{"compound": "marcasite FeTe2", "system": "neutral Fe vacancy (V_Fe), 24-atom cell, Te-rich growth conditions", "method": "r2SCAN", "formation energy [eV]": 0.97}
{"compound": "InAlNSb", "space_group": "R3m", "system": "O-for-N substitution (O_N), 1 of 7 replaced", "method": "PBE", "remark": "doubtful: it includes the strain energy of another functional's geometry", "substitution energy [eV]": -2.29}
{"compound": "Sc2InN3", "space_group": "C2/m", "method": "PBEsol", "lattice constant a [Å]": 10.56, "lattice constant b [Å]": 3.221, "lattice constant c [Å]": 9.077, "β of the conventional cell [°]": 115.0}
{"compound": "NbW2ReS8", "space_group": "Pmm2", "system": "Ta-for-W substitution (Ta_W) (site 2 of 2), 1 of 4 replaced", "method": "rev-vdW-DF2", "density of states within about 0.4 eV of the Fermi level [states/eV per atom]": 0.420}
{"compound": "SrBiSbO6", "space_group": "P312", "method": "BLYP+D4", "mean electron effective mass [electron masses]": 0.45}
{"compound": "HgZnSeTe", "space_group": "P3m1", "method": "LAK", "mean electron effective mass [electron masses]": 0.04}
{"compound": "TaNb2C3", "space_group": "P-3m1", "method": "rSCAN", "density of states within about 0.4 eV of the Fermi level [states/eV per atom]": 0.331}
{"compound": "L12 Pd3Fe", "system": "neutral Pd vacancy (V_Pd), 32-atom supercell", "method": "PBEsol", "density of states within about 0.4 eV of the Fermi level [states/eV per atom]": 0.959, "spin polarisation near the Fermi level [%]": -44.33, "net spin moment of the cell [μB]": 33.19, "largest spin moment on one atom [μB]": 3.280}
{"compound": "TiSSe", "space_group": "P3m1", "method": "SevenNet-0 (machine-learned potential)", "remark": "doubtful: it includes the strain energy of another functional's geometry", "formation energy [eV per atom]": -1.20}
{"compound": "Sn3PbF8", "space_group": "Pm-3m", "method": "PBEsol", "volume [Å³ per atom]": 16.4}
{"compound": "HfFeGe", "space_group": "P-62m", "system": "(10-10)-oriented surface, slab thickness = 5.6 Å", "method": "LDA", "density of states within about 0.2 eV of the Fermi level [states/eV per atom]": 0.838, "spin polarisation near the Fermi level [%]": -42.99}
{"compound": "ferroelectric orthorhombic HfO2", "method": "CHGNet 0.3.0+D3(BJ) (machine-learned potential)", "volume [Å³ per atom]": 11.1, "experiment": "HfO2 (P21/c): volume = 11.53 Å³/atom (diffraction)"}